First-principles data

PET-MAD-S 1.6 (machine-learned potential) gives hexagonal KPb2PCl2 [P-6m2] (under 2 GPa) (remark: without LO-TO splitting) a highest optical phonon frequency at Γ of 250 cm⁻¹.
MACE-MPA-0 (machine-learned potential) gives orthorhombic Nb2S5 [Pmm2] (remark: without LO-TO splitting) a highest optical phonon frequency at Γ of 370 cm⁻¹.
DFT-PBEsol predicts that orthorhombic In3NPAs [Imm2] (remark: without LO-TO splitting) has a highest optical phonon frequency at Γ of 398 cm⁻¹.
DFT-r2SCAN gives hexagonal Ge3Si [P-6m2] (uniaxially strained by +3% along [0001]) (remark: without LO-TO splitting) a highest optical phonon frequency at Γ of 395 cm⁻¹.
Tersoff (force field) predicts that orthorhombic SiC (silicon carbide) [Amm2] (+3% (001) biaxial strain, out-of-plane dimension fixed) (remark: doubtful: the result may have an error that comes from the set-up or the analysis; without LO-TO splitting) has a highest optical phonon frequency at Γ of 1528 cm⁻¹. In experiments on unstrained SiC (3-layer polytype, F-43m), the highest zone-centre phonon is 795 cm⁻¹ (Raman).
Stillinger-Weber (force field) gives tetragonal Cd2HgTe3 [I-4m2] (remark: without LO-TO splitting) a highest optical phonon frequency at Γ of 199 cm⁻¹.
rigid-ion Morse (force field) predicts that α-lithium oxide (remark: without LO-TO splitting) has a highest optical phonon frequency at Γ of 561 cm⁻¹. Experimentally, Li2O (Fm-3m) has a highest zone-centre phonon of 520 cm⁻¹ (antifluorite, powder, Raman spectroscopy).
DFT-PBE gives rocksalt neodymium monoxide (remark: without LO-TO splitting) a highest optical phonon frequency at Γ of 311 cm⁻¹.
optB88-vdW gives rhombohedral Al2Se2Te [R3m] (remark: without LO-TO splitting) a highest optical phonon frequency at Γ of 339 cm⁻¹.
PET-OMAD-S (machine-learned potential) gives 2H-SiGe (uniaxially strained by -3% along [11-20]) (remark: without LO-TO splitting) a highest optical phonon frequency at Γ of 408 cm⁻¹. Experimentally, Si0.5Ge0.5 (diamond-type random alloy, Fd-3m) has a highest zone-centre phonon of 490 cm⁻¹ (film, 300 K, Raman scattering).
DFT-PBE gives Z phase (NbCrN) (-1% (001) biaxial strain) (remark: without LO-TO splitting) a highest optical phonon frequency at Γ of 579 cm⁻¹.
SevenNet-0 (machine-learned potential) predicts that tetragonal Cr2Tl [I4/mmm] (uniaxially strained by +1.5% along [001]) (remark: without LO-TO splitting) has a highest optical phonon frequency at Γ of 196 cm⁻¹.
PET-OMat-S (machine-learned potential) gives monoclinic PtPdGeSi [Pm] (remark: without LO-TO splitting) a highest optical phonon frequency at Γ of 369 cm⁻¹.
DFT-PBE gives tetragonal La2RuAlO6 [P4/mmm] (remark: without LO-TO splitting) a highest optical phonon frequency at Γ of 720 cm⁻¹.
DFT-PBE gives tetragonal BaCu2PBr [I4mm] (remark: without LO-TO splitting) a highest optical phonon frequency at Γ of 371 cm⁻¹.
DFT-PBEsol predicts that cubic NaSn3 [Pm-3m] (uniaxially strained by +2.4% along [001]) (remark: without LO-TO splitting) has a highest optical phonon frequency at Γ of 173 cm⁻¹.
PET-OMat-S (machine-learned potential) predicts that tetragonal HfSi5N8 [I-4] (remark: without LO-TO splitting) has a highest optical phonon frequency at Γ of 934 cm⁻¹.
PET-OMat-S (machine-learned potential) predicts that GaAlAsSb [R3m] (-2% uniaxial strain along [0001]) (remark: without LO-TO splitting) has a highest optical phonon frequency at Γ of 315 cm⁻¹.
DFT-PBEsol gives trigonal InGaSb2 [P3m1] (remark: without LO-TO splitting) a highest optical phonon frequency at Γ of 209 cm⁻¹.
PBE+D3 predicts that tetragonal Ag2HBr [P4/nmm] (remark: without LO-TO splitting) has a highest optical phonon frequency at Γ of 1594 cm⁻¹.
optB88-vdW gives PdTe2 [P-3m1] (+2.25% shear strain between [1-100] and [0001]) (remark: without LO-TO splitting) a highest optical phonon frequency at Γ of 175 cm⁻¹.
PBE+D3(BJ) predicts that WS2 [P63/mmc] (+3% uniaxial strain along [11-20], other dimensions held) (remark: without LO-TO splitting) has a highest optical phonon frequency at Γ of 430 cm⁻¹. Measurements on WS2 (P63/mmc) find a highest zone-centre phonon of 438 cm⁻¹ (at 300 K, by infrared reflectance, on a pressed pellet).
PBE+D3(BJ) gives trigonal PtP2 (platinum diphosphide) [P-3m1] (remark: without LO-TO splitting) a highest optical phonon frequency at Γ of 318 cm⁻¹.
DFT-PBEsol predicts that zincblende aluminum nitride (+2% (111) biaxial strain) (remark: without LO-TO splitting) has a highest optical phonon frequency at Γ of 636 cm⁻¹. Experimentally, AlN (F-43m) has a highest zone-centre phonon of 646 cm⁻¹ (film, infrared spectroscopic ellipsometry).